[r²SCAN] indium disilicate in C2/m: volume = 12.0 Å3/atom [lab value: volume = 11.89 Å³/atom (300 K, diffraction)]
[r²SCAN] ZnNi₂P in Pnma: volume = 11.9 Å3/atom
[r²SCAN] Th2S3-type titanium(III) oxide: volume = 9.0 Å3/atom [lab value: Ti2O3 (R-3c): volume = 10.53 Å³/atom (diffraction)]
[r²SCAN] Ag₃Gd₂CsTe₅ in Cmcm: volume = 32.0 Å3/atom [lab value: volume = 31.20 Å³/atom (293 K, diffraction)]
[LDA] hexagonal zirconium monoxide: volume = 12.3 Å3/atom [lab value: ZrO (Fm-3m): volume = 12.33 Å³/atom (diffraction)]
[r²SCAN] La₂LiS₃ in C2/m: volume = 24.2 Å3/atom
[r2SCAN+rVV10] Sn₃Zr₅C in P6₃/mcm: volume = 20.0 Å3/atom [lab value: volume = 19.82 Å³/atom (diffraction)]
[r²SCAN] Co₂CaAs₂ in I4/mmm: volume = 16.2 Å3/atom
[r²SCAN] ZrNb2C3 in P-3m1: volume = 11.8 Å3/atom
[r²SCAN] Hf3In5 in Cmmm: volume = 21.7 Å3/atom
[r2SCAN+rVV10] iron telluride in I4̄m2: volume = 27.6 Å3/atom [lab value: FeTe (P63/mmc): volume = 17.67 Å³/atom (diffraction)]
[r²SCAN] HfMoN2 in P63/mmc: volume = 10.9 Å3/atom
[HSE] In₂Hg₃Se₆ in R3: volume = 30.0 Å3/atom
[r2SCAN+rVV10] Cs2PdS8 in I41/acd: volume = 27.9 Å3/atom
[r2SCAN+rVV10] In₃S₄ in R3̄m: volume = 22.2 Å3/atom [lab value: In3S4 (Fd-3m): volume = 22.02 Å³/atom (diffraction)]
[r2SCANh] HfGeTe₃ in Pnma: volume = 33.5 Å3/atom